Simulation summary

Within r2SCAN+D3, alpha-Hf is found to have an aggregate shear modulus of 63.1 GPa, a polycrystalline elastic modulus E of 159 GPa, a ν (polycrystalline) of 0.264, a c11 of 196 GPa, a c12 of 73.5 GPa and a c13 of 66.5 GPa. In the lab, Hf (P63/mmc) shows a shear modulus of 56 GPa (hcp), a Young's modulus of 143 GPa (hcp), a Poisson's ratio of 0.26 (hcp), a C11 of 181 GPa (hcp, single crystal), a C12 of 77 GPa (hexagonal, single crystal, 298 K) and a C13 of 66.1 GPa (hcp, single crystal, 298 K, contains 4.1 mass% Zr).

chalcopyrite CdGeP2 (space group I-42d) was studied in DFT-r2SCAN, where its static k value equals 13. In experiments on it, the static permittivity is 12.02 (chalcopyrite).

Rb2CuVS4 (space group Fddd) was studied in LAK, where its length of lattice vector a equals 5.487 Å, its unit-cell parameter b equals 13.458 Å and its c-axis length equals 23.461 Å. In the lab, it shows a = 5.448, b = 13.31, c = 23.431 Å (293 K, diffraction, on the paper's own axes).

Within r2SCAN+rVV10, 2-MnP4 (space group P-1) is found to have a m_spin(Mn) of 0.00 Bohr magnetons.